Computed values

| compound | space group | system | theory | remark | result | measured |
|---|---|---|---|---|---|---|
| monoclinic NaLiZnSeS | #8 | - | DD-r2SCANH | - | computed bandgap 3.3 eV | - |
| In2Al2N3P | Cm | +0.5% uniaxial strain along [001] | PBEsol | - | total energy per atom referenced to zero strain 0.180 meV/atom; stress along the uniaxial loading direction (positive for tension) 0.771 GPa | - |
| tetragonal Cu$_4$GaAl$_3$ | #123 | - | MACE-MPA-0 (machine-learned potential) | without LO-TO splitting | top zone-centre optical mode 345 1/cm | - |
| orthorhombic K$_4$BrCl$_3$ | #44 | - | HSE06 | - | computed bandgap 5.7 eV | - |
| tetragonal Ta$_2$VAlN$_2$ | #129 | - | r2SCAN | - | heat of formation -0.8 eV per atom | - |
| tetragonal Ni$_2$CuAl | #123 | - | r2SCAN | - | heat of formation -0.4 eV per atom | Ni2CuAl (alloy, Pm-3m): formation enthalpy = -155.6 kJ/mol (high-temperature direct reaction calorimetry) |
| TiRhPdAg | Pmmm | - | HSE12 | - | DOS within ~0.2 eV of E$_F$ 0.141 states/eV per atom | - |
| cubic Cs$_2$NaGaH$_6$ | #225 | on the lattice of Cs2NaInH6 | r2SCAN | - | average nearest-neighbor distance ⟨d$_{NN}$⟩ 2.162 Å; mean distance d$_{avg}$ of the 6 nearest atoms from the Ga site 1.813 Å | - |
| trigonal NiRu$_3$Cu$_8$ | #164 | on the lattice of Co3NiCu8 | r2SCAN | - | DOS within ~0.4 eV of E$_F$ 0.628 states/eV per atom | - |
| Na2AcLuSe4 | P2/m | - | r2SCAN | - | lowest optical-branch frequency at the BZ center (negative for an imaginary mode) 49.33 1/cm | - |
| tetragonal ZrIrAuZn | #119 | - | BEEF-vdW | - | heat of formation -0.5 eV per atom | - |
| orthorhombic MgSnPBi | #24 | - | LDA | - | heat of formation -0.1 eV per atom | - |
| HfZrS4 | P2/m | -2% uniaxial strain along [010] | CAM-B3LYP | - | computed lowest direct bandgap 4.308 eV | - |
| CsAcSeTe | R3m | - | BEEF-vdW | - | computed lowest direct bandgap 2.376 eV | - |
| trigonal Cd$_2$HgS$_2$Te | #156 | - | PBEsol | - | volume per atom 28 Å³ per atom | - |
| cubic PdGa$_2$ | #225 | - | MACE-MPA-0 (machine-learned potential) | without LO-TO splitting | top zone-centre optical mode 156 1/cm | - |
| Sr2AuAs | Fm-3m | - | TM | - | heat of formation -0.9 eV per atom | - |
| rhombohedral BeZn$_3$S$_2$Se$_2$ | #160 | - | PET-OMAD-S (machine-learned potential) | - | lowest optical-branch frequency at the BZ center (negative for an imaginary mode) 49.23 1/cm | - |
| trigonal Pb$_4$SiGe$_3$ | #156 | - | optB88-vdW | - | computed bandgap 0.0 eV | - |
| CsRb2InBr2Cl2 | P2/m | - | r2SCAN | - | highest Γ-point phonon frequency of the simulation cell 126.1 1/cm | - |
| cubic MgYRh$_4$ | #216 | - | r2SCAN+rVV10 | - | volume per atom 17 Å³ per atom | - |
| hexagonal BN | #187 | - | SCAN+rVV10 | - | computed lowest direct bandgap 5.025 eV | BN (hexagonal (h-BN), P63/mmc): smallest direct gap = 6.45 eV (film, doped, 300 K, photocurrent excitation spectroscopy) |
| tetragonal CaNiSn | #129 | on the lattice of CaNiGe | LDA | - | DOS within ~0.2 eV of E$_F$ 0.669 states/eV per atom | - |
| Sr4SnGeO8 | C2/m | - | rigid-ion Morse (force field) | - | G$_H$ 59.74 GPa; Hill Young's modulus E$_H$ 154.0 GPa; Hill-averaged Poisson ratio 0.289; polycrystalline longitudinal sound velocity 5.957 km s⁻¹; transverse acoustic velocity v$_T$ in polycrystalline form 3.246 km s⁻¹; elastic Debye temperature θ$_D$ 447.1 K | - |